When MnFe3PtCo (Pmm2) is calculated with r²SCAN (remark: doubtful), the formation energy from the elements is -0.07 eV per atom.
When Ag1 Ir6 Pt1 (P4/mmm, no. 123) is calculated with r²SCAN, the formation energy from the elements is 0.30 eV per atom.
We ran DFT-LDA on Cu4 Hf1 Zn1 (F-43m, no. 216) (remark: doubtful: it includes the strain energy of another functional's geometry) and found that its formation energy from the elements is -0.18 eV per atom.
We ran MACE-MPA-0 (machine-learned potential) on Ca2 O8 Si3 (C2/m, no. 12) and found that its formation energy from the elements is -2.98 eV per atom.
We ran DFT-LDA on CaAl2As2 (R-3m) (remark: doubtful: it includes the strain energy of another functional's geometry) and found that its formation energy from the elements is -0.69 eV per atom.
When B1 Ba2 Br1 O3 (P321, no. 150) is calculated with GGA-PBEsol, the formation energy from the elements is -2.71 eV per atom.
When Ba1 Li2 Pd1 (Cmcm, no. 63) is calculated with PET-OMat-S (machine-learned potential), the formation energy from the elements is -0.31 eV per atom.
When B2 scandium antimonide is calculated with vdW-DF-cx, the formation energy from the elements is -0.67 eV per atom. Experiment gives ScSb (Fm-3m) a formation enthalpy of -224 kJ/mol (298 K, direct synthesis calorimetry).
We ran GGA-PBEsol on Al7P2Bi3Sb2 (Cm) and found that its formation energy from the elements is -0.10 eV per atom.
When S3 Se1 Ta1 W1 (R3m, no. 160) is calculated with r2SCAN+D3(BJ) (remark: doubtful: it includes the strain energy of another functional's geometry), the formation energy from the elements is -1.00 eV per atom.
When Au2 S2 Si1 Te2 Zn1 (C2, no. 5) is calculated with rSCAN (remark: doubtful: it includes the strain energy of another functional's geometry), the formation energy from the elements is -0.29 eV per atom.
We ran PET-OMat-S (machine-learned potential) on Al1 Ga6 N2 Sb5 (Cm, no. 8) and found that its formation energy from the elements is 0.02 eV per atom.
When As2 Br1 Cl1 Sr4 (P1, no. 1) is calculated with WC (remark: doubtful: it includes the strain energy of another functional's geometry), the formation energy from the elements is -1.83 eV per atom.
When Cs1 Na2 O4 P1 (I-42m, no. 121) is calculated with HSE, the formation energy from the elements is -2.27 eV per atom.
We ran optPBE-vdW on Ir2 La3 Rh2 Zr1 (P4mm, no. 99) (remark: doubtful: it includes the strain energy of another functional's geometry) and found that its formation energy from the elements is -0.71 eV per atom.
We ran PET-OMAD-S (machine-learned potential) on Sn3Si2 (R3m) and found that its formation energy from the elements is 0.12 eV per atom.
We ran HSE on LiIrPb2O6 (R3) and found that its formation energy from the elements is -0.96 eV per atom.
When Ta2GaC (R-3m) is calculated with SevenNet-0 (machine-learned potential), the formation energy from the elements is -0.55 eV per atom.
We ran MS0 on Pb3 Sn1 Te5 Zn1 (R3m, no. 160) (remark: doubtful: it includes the strain energy of another functional's geometry) and found that its formation energy from the elements is -0.27 eV per atom.
When Ag1 Bi1 Se4 Si1 (I-4, no. 82) is calculated with MS2, the formation energy from the elements is -0.23 eV per atom.
We ran r²SCAN on Ga1 Mg1 Pt1 (P-6m2, no. 187) and found that its formation energy from the elements is -0.70 eV per atom.
When Li4Ag (I4/m) is calculated with GGA-PBEsol, the formation energy from the elements is -0.11 eV per atom.
We ran rev-vdW-DF2 on HfSn2S6 (C2/m) and found that its formation energy from the elements is -0.88 eV per atom.
When Au1 Bi1 In1 Ni3 (P-6m2, no. 187) is calculated with GGA-PBEsol, the formation energy from the elements is 0.25 eV per atom.
We ran PET-OMAD-S (machine-learned potential) on Bi5 C1 N4 (I4/m, no. 87) and found that its formation energy from the elements is 0.85 eV per atom.
When Fe1 Ni1 Pd1 Pt1 (I-4m2, no. 119) is calculated with SevenNet-l3i5 (machine-learned potential), the formation energy from the elements is -0.10 eV per atom.
When Sc2 Se1 Te2 (Immm, no. 71) is calculated with DFT-LDA (remark: doubtful: it includes the strain energy of another functional's geometry), the formation energy from the elements is -1.35 eV per atom.
When Cu1 Fe1 Sn1 (Cmcm, no. 63) is calculated with GGA-PBEsol, the formation energy from the elements is 0.14 eV per atom.
We ran rev-vdW-DF2 on AlAsSiS (P3m1) and found that its formation energy from the elements is -0.53 eV per atom.
When Au3 Ni1 W1 (C2/c, no. 15) is calculated with PET-OMat-S (machine-learned potential), the formation energy from the elements is 0.29 eV per atom.
When Co1 Fe4 Ir1 Si2 (P-4m2, no. 115) is calculated with DFT-LDA (remark: doubtful: it includes the strain energy of another functional's geometry), the formation energy from the elements is -0.37 eV per atom.
When B2 Ge1 Mg1 O6 (R-3, no. 148) is calculated with MACE-MPA-0 (machine-learned potential), the formation energy from the elements is -2.44 eV per atom.